r²SCAN gives ZnHg3Se2Te2 in Pmm2, no. 25 a GH of 15.53 GPa, an E_Hill of 41.97 GPa, a Voigt-Reuss-Hill Poisson ratio ν_VRH of 0.351, a polycrystalline longitudinal sound velocity of 3.038 km/s, a S-wave velocity of the polycrystalline material of 1.455 km/s and an elastic-constant Debye temperature TD of 155.8 K.
TM gives SnPb2MgS4 in C2/m, no. 12 a mh* (harmonic average over directions) of 0.288 mₑ.
DFT-LDA predicts that Pb2KCsAs2 in P3m1, no. 156 has an electron band mass of 0.26 mₑ.
rev-vdW-DF2 gives HfCl4 in P2/c, no. 13 (+2% isotropic strain within the (001) plane) a strain energy per atom of 0.886 meV per atom and a mean biaxial stress (tension positive) of 0.377 GPa.
MACE-MPA-0+D3(BJ) (machine-learned potential) gives CuYS2 in R-3m, no. 166 a heat of formation of -1.3 eV/atom.
DFT-LDA predicts that BiLi3Se4 in I-42m, no. 121 has a calculated bandgap energy of 0.6 eV.
r²SCAN gives Ga4Li3NiCa2 in P-4m2, no. 115 an electronic DOS in a window of about ±0.2 eV centered on the Fermi energy of 0.519 states/eV per atom.
r²SCAN+D3(BJ) gives C4H5BrClN3 in P-1 (at 1 GPa) a maximum first-shell Br–neighbour separation r_max of 1.879 Å and a relative change in volume ΔV/V0 of -6.028 %.
GGA-PBEsol gives Al4ZnAs4Se in R3m, no. 160 a mh* (harmonic average over directions) of 0.283 mₑ, a GH of 37.25 GPa, an E_Hill of 94.97 GPa, a C11 of 127.5 GPa and a C12 of 45.50 GPa.
vdW-DF2 predicts that Al3AgCu3 in P1, no. 1 (P1 ordered phase, 42% dissimilar pairs) (remark: doubtful: it includes the strain energy of another functional's geometry) has a configurational energy relative to the ordered P1 structure containing 50% unlike pairs of 1.213 meV per atom.
GGA-PBEsol gives TaV2C in Cmcm an electronic DOS in a window of about ±0.2 eV centered on the Fermi energy of 0.450 states/eV per atom.
r²SCAN gives Nb2Au in I4/mcm a mean nearest-neighbor separation of 2.649 Å, a length of lattice vector a of 6.493 Å and an average Au-site bond length (10 nearest neighbors) of 2.771 Å.
SCAN+rVV10 predicts that Se in C2/m, no. 12 (under 8 GPa) (remark: doubtful: the k-mesh, or the interpolation on it, may be too coarse) has a mean atomic volume of 21 Å³/atom. As measured, Se (P21/c) at ambient pressure has a volume of 28.47 Å³/atom (173 K, diffraction).
r²SCAN gives NiLuC2 in P4/nmm, no. 129 (constrained to the ScNiC2 lattice) a C33 of 499.6 GPa, a C44 of 96.62 GPa, a Voigt-Reuss-Hill Poisson ratio ν_VRH of 0.283, a polycrystalline longitudinal sound velocity of 6.336 km/s, a S-wave velocity of the polycrystalline material of 3.484 km/s and an elastic-constant Debye temperature TD of 533.9 K. Experimentally, unstrained NiLuC2 (monoclinic CDW superstructure, Cm) has a Debye temperature of 500 K (single crystal, calorimetric, low temperature specific heat).
r²SCAN+rVV10 gives InPd4 in Imma, no. 74 a heat of formation of -0.3 eV/atom.
r²SCAN predicts that MnCoGe in P63/mmc (remark: doubtful) has a mean atomic volume of 13 Å³/atom.
HSEsol predicts that Al4Ru5Nb in P4/mmm, no. 123 has a mean atomic volume of 13 Å³/atom.
GGA-PBEsol predicts that Ni7CuAg2Ca2 in Pm, no. 6 has a heat of formation of -0.1 eV/atom.
r²SCAN predicts that TiGeO4 in I-4, no. 82 (remark: doubtful) has a mh* (harmonic average over directions) of 3.381 mₑ.
r²SCAN predicts that VMnCo4Ga2 in R-3m (-1.5% biaxial strain in the (0001) plane) has an electronic DOS in a window of about ±0.4 eV centered on the Fermi energy of 0.543 states/eV per atom, an electron spin polarization in an energy window around EF of 33.97 %, a maximum site-projected spin moment of 3.267 μB, a strain energy per atom of 7.094 meV per atom and a mean biaxial stress (tension positive) of -6.641 GPa.
TM gives Pd5Co3 in P4/mmm, no. 123 (-3% isotropic strain within the (001) plane) an electronic DOS in a window of about ±0.2 eV centered on the Fermi energy of 0.793 states/eV per atom, an electron spin polarization in an energy window around EF of -57.14 % and a maximum site-projected spin moment of 2.016 μB.
HSE predicts that FeRuSr2O6 in C2/m, no. 12 (uniaxial [100] strain of +0.5%) has a total magnetic moment per atom of 0.8 μB per atom.
HSE12s gives PtAgCu2 in P2/m a calculated bandgap energy of 0.0 eV.
DFT-LDA predicts that AlCo2Mo in Fm-3m, no. 225 (up-up-down-down antiferromagnetic order) has a total magnetic moment per atom of 0.0 μB per atom.